* C₉H₉ClO₃ in P2₁, external pressure of 1.5 GPa: r²SCAN+D3(BJ) (remark: doubtful: two programs disagree under rVV10) cell length c 10.34 angstrom [experiment: C9H9ClO3 (P21): a = 6.377, b = 6.972, c = 10.514 Å (122 K, on the paper's own axes)]
* MgCo₂F₆ in P3̄1m: DFT (PBEsol) D_calc 4.308 g/cm³, mean nearest-neighbour distance 2.008 angstrom, cell parameter a 4.933 angstrom, cell length c 4.686 angstrom, average of the 6 shortest interatomic distances from the Co site 2.025 angstrom